Computed values

Task: estimate the r2SCAN+SOC result for LaLu3N2Se2F2 in #8.
Answer: E_f -2.58 eV atom⁻¹

Q: What does HSE06 hybrid DFT give for MoAgPt in #107 (remark: doubtful: it includes the strain energy of another functional's geometry)?
A: The E_f is 0.09 eV atom⁻¹.

Task: estimate the PET-MAD-S 1.6 (machine-learned potential) result for Ti2MoWGe4Si4 in #21.
Answer: E_f -0.27 eV atom⁻¹

Q: What does r2SCAN+rVV10 give for ScTiNi2 in #123?
A: The E_f is -0.43 eV atom⁻¹.

Q: What does r2SCAN meta-GGA give for Sr5Te4Se in #12?
A: The E_f is -2.10 eV atom⁻¹.

Task: estimate the DFT-LDA result for ScHfZnGa in #99 (remark: doubtful: it includes the strain energy of another functional's geometry).
Answer: E_f -0.41 eV atom⁻¹

Q: What does HSE06 hybrid DFT give for LiSrCuClF5 in #1?
A: The E_f is -2.53 eV atom⁻¹.

Task: estimate the HSE06 hybrid DFT result for Hf2ZrAl6 in #191 (remark: doubtful: it includes the strain energy of another functional's geometry).
Answer: E_f -0.41 eV atom⁻¹

Q: What does PET-OMat-S (machine-learned potential) give for Hf4Ga3Si5 in #8?
A: The E_f is -0.49 eV atom⁻¹.

Task: estimate the DFT-LDA result for Cu2GaAlOSe3 in #1.
Answer: E_f -0.78 eV atom⁻¹

Task: estimate the WC result for Pb6SiO8 in #216.
Answer: E_f -1.45 eV atom⁻¹

Q: What does AM05 give for TiSiCSn in R3m?
A: The E_f is 0.58 eV atom⁻¹.

Task: estimate the DFT-LDA result for Cu2InFeSe4 in I-42m (remark: doubtful: it includes the strain energy of another functional's geometry).
Answer: E_f -0.21 eV atom⁻¹

Task: estimate the r2SCAN meta-GGA result for Zr2TiAg3Zn3In3 in #35.
Answer: E_f -0.19 eV atom⁻¹

Q: What does DFT (PBEsol) give for AlSiS3 in #162?
A: The E_f is -0.82 eV atom⁻¹.

Q: What does r2SCAN+SOC give for Zr4PdAg in #97?
A: The E_f is -0.23 eV atom⁻¹.

Task: estimate the SCAN result for Ta2WCB2 in #38 (remark: doubtful: it includes the strain energy of another functional's geometry).
Answer: E_f 0.12 eV atom⁻¹

Q: What does HSE06 hybrid DFT give for Sc8Zr2ZnHg in #139?
A: The E_f is -0.12 eV atom⁻¹.

Q: What does PET-OMat-S+D3(BJ) (machine-learned potential) give for In2SSeTe in #8?
A: The E_f is -0.44 eV atom⁻¹.

Q: What does DFT (PBEsol) give for Y2ZnGa3Al4 in #115?
A: The E_f is -0.37 eV atom⁻¹.

Task: estimate the PET-OMat-S (machine-learned potential) result for RhCu2Al3 in #123.
Answer: E_f -0.50 eV atom⁻¹

Task: estimate the vdW-DF2 result for Pt2AgCu3 in #123 (remark: doubtful: it includes the strain energy of another functional's geometry).
Answer: E_f 0.04 eV atom⁻¹

Q: What does optB86b-vdW give for In5PSb4 in #160 (remark: doubtful: it includes the strain energy of another functional's geometry)?
A: The E_f is -0.05 eV atom⁻¹.

Q: What does DFT-LDA give for MgSrZn2O4 in #121 (remark: doubtful: it includes the strain energy of another functional's geometry)?
A: The E_f is -2.26 eV atom⁻¹.

Q: What does r2SCAN meta-GGA give for KTlLi3I5 in #8?
A: The E_f is -1.43 eV atom⁻¹.

Task: estimate the DFT (PBEsol) result for Hf2Ir in #140.
Answer: E_f -0.67 eV atom⁻¹

Task: estimate the SOGGA11 result for W3MoN4 in #187.
Answer: E_f -0.24 eV atom⁻¹

Q: What does r2SCAN+D3(BJ) give for Mg2CdZnSeS3 in #8?
A: The E_f is -1.27 eV atom⁻¹.

Task: estimate the PBEsol+D3(BJ) result for anticotunnite sodium sulphide (remark: doubtful: it includes the strain energy of another functional's geometry).
Answer: E_f -1.23 eV atom⁻¹
Experimentally, Na2S (Fm-3m) has a formation enthalpy of -365 kJ/mol (298 K, thermochemical tables).

Task: estimate the HSE06 hybrid DFT result for Ta3W2Cu in #123.
Answer: E_f 0.02 eV atom⁻¹

Q: What does RPA@r2SCAN give for AlBP2 in #31?
A: The E_f is -0.41 eV atom⁻¹.

Q: What does optPBE-vdW give for Mg3NF3 in #221?
A: The E_f is -2.78 eV atom⁻¹.